{"compound": "MgCd2HgS4", "space_group": "I-42m", "system": "+0.8% uniaxial strain along [100]", "method": "DFT (r2SCAN)", "CBM effective mass [m₀]": 0.18}
{"compound": "RuPrBa2O6", "space_group": "I4/mmm", "measured": "RuPrBa2O6 (P21/c): ordered moment = 2.2 μB (powder, for Pr, 7 K, neutron diffraction)", "method": "hybrid DFT (HSE06)", "highest spin magnetic moment among all atomic sites [μ_B]": 1.548}
{"compound": "ordered ZnHf0.5Zr0.5N2", "space_group": "P2/m", "method": "hybrid DFT (HSE06)", "Debye temperature derived from elastic moduli [K]": 405.7}
{"compound": "Au4Ti", "space_group": "I4/m", "system": "+1.5% uniaxial strain along [100]", "method": "PET-OMAD-S (machine-learned potential)", "ΔE vs. the undeformed cell [meV per atom]": 0.973, "uniaxial tensile stress (negative in compression) [GPa]": 1.259}
{"compound": "SeO2", "space_group": "Pmc2_1", "system": "-1.5% biaxial strain in the (100) plane", "measured": "unstrained SeO2 (P42/mbc): volume = 14.58 Å³/atom (139 K, diffraction)", "method": "r2SCAN+D3(BJ)", "average volume per atom [A^3/atom]": 13.6}
{"compound": "FeTa4P", "space_group": "P4/mcc", "system": "+2.4% biaxial strain in the (001) plane, other dimensions held", "method": "SevenNet-l3i5 (machine-learned potential)", "ΔE vs. the undeformed cell [meV per atom]": 27.72, "average in-plane stress (tensile positive) [GPa]": 11.16}
{"compound": "SnNi4", "space_group": "R-3m", "system": "on the lattice of Cu4Sn", "method": "DFT (PBEsol)", "electronic DOS in a window of about ±0.2 eV centered on the Fermi energy [states/eV per atom]": 1.648, "DOS spin polarization near E_F [%]": -67.83, "highest spin magnetic moment among all atomic sites [μ_B]": 0.706}
{"compound": "SnPt3Se8", "space_group": "C2/m", "system": "+2.25% shear strain between [010] and [100]", "method": "r2SCAN+D3(BJ)", "average nearest-neighbor distance ⟨d_NN⟩ [Å]": 2.530, "minimum distance from Se to its nearest neighbors [Å]": 2.516, "maximum first-shell bond length around selenium [Å]": 2.694}
{"compound": "Hf2ZrSn2S10", "space_group": "P-3m1", "method": "HSE06+D3(BJ)", "calculated smallest valence-to-conduction band gap at the same k-point [eV]": 2.533}
{"compound": "Ag3P11", "space_group": "Cm", "system": "-4.5% biaxial strain in the (001) plane, other dimensions held", "method": "hybrid DFT (HSE06)", "calculated band gap E_g [eV]": 1.28}
{"compound": "cubic GaV4S8", "method": "DFT (PBEsol)", "electronic DOS in a window of about ±0.4 eV centered on the Fermi energy [states/eV per atom]": 0.640}
{"compound": "ordered Hg0.25Cd0.75S0.75Te0.25", "space_group": "R3m", "method": "DFT-LDA", "remark": "doubtful: it includes the strain energy of another functional's geometry", "formation energy [eV per atom]": -0.46}
{"compound": "ordered Sn0.2Ge0.8S0.6Te0.4", "space_group": "I4mm", "method": "SevenNet-0 (machine-learned potential)", "formation energy [eV per atom]": -0.17}
{"compound": "Co7Mo6", "space_group": "R-3m", "system": "+1.6% uniaxial strain along [0001]", "method": "DFT (r2SCAN)", "mean lateral strain ε_lat [%]": -0.432}
{"compound": "CrNaSe2", "space_group": "P-3m1", "system": "at 3 GPa", "measured": "CrNaSe2 (R-3m) at ambient pressure: ordered moment = 2.36 μB (for Cr, powder neutron diffraction)", "method": "WC", "highest spin magnetic moment among all atomic sites [μ_B]": 2.751, "magnetocrystalline anisotropy energy (MAE, easy axis positive) [meV per atom]": 0.004, "magneto-crystalline anisotropy energy (MAE) per volume (positive values favour an easy axis) [MJ/m³]": 0.035, "atomic orbital magnetic moment (most magnetic element) [μ_B]": 0.002}
{"compound": "CsPbI3", "space_group": "Cmcm", "measured": "CsPbI3 (Pnma): volume = 44.51 Å³/atom (295 K, diffraction)", "method": "MACE-MPA-0 (machine-learned potential)", "average volume per atom [A^3/atom]": 48.9}
{"compound": "CI3F", "space_group": "Pnma", "system": "at 4.5 GPa", "method": "rVV10", "remark": "doubtful", "CBM effective mass [m₀]": 1.07}
{"compound": "Hf2Ti2IrCu", "space_group": "P4/mmm", "system": "-2.4% biaxial strain in the (001) plane", "method": "r2SCAN+SOC", "electronic DOS in a window of about ±0.2 eV centered on the Fermi energy [states/eV per atom]": 0.432, "ΔE vs. the undeformed cell [meV per atom]": 13.67, "average in-plane stress (tensile positive) [GPa]": -5.517}
{"compound": "Nb9AsO25", "space_group": "P4/n", "system": "-1.5% uniaxial strain along [110]", "method": "r2SCAN+rVV10", "average volume per atom [A^3/atom]": 13.3}
{"compound": "MnRuZn4", "space_group": "Immm", "method": "HSE12", "remark": "not the ground state", "electronic DOS in a window of about ±0.2 eV centered on the Fermi energy [states/eV per atom]": 0.197, "DOS spin polarization near E_F [%]": -7.98, "highest spin magnetic moment among all atomic sites [μ_B]": 4.414}
{"compound": "Pb4Sb6S13", "space_group": "P1", "system": "at 1 GPa", "measured": "Pb4Sb6S13 (P1) at ambient pressure: volume = 25.01 Å³/atom (diffraction)", "method": "r2SCAN+rVV10", "average volume per atom [A^3/atom]": 24.2}
{"compound": "ScMg2SbO6", "space_group": "R3", "method": "DFT (PBEsol)", "Debye temperature derived from elastic moduli [K]": 659.6}
{"compound": "La2Pt4Al3Si", "space_group": "P-4m2", "method": "DFT (PBEsol)", "electronic DOS in a window of about ±0.2 eV centered on the Fermi energy [states/eV per atom]": 0.585}
{"compound": "Co2Pt", "space_group": "Fd-3m", "method": "PBEsol+SOC", "electronic DOS in a window of about ±0.2 eV centered on the Fermi energy [states/eV per atom]": 1.395, "highest spin magnetic moment among all atomic sites [μ_B]": 1.755, "largest absolute orbital contribution to an atom's magnetic moment [μ_B]": 0.103}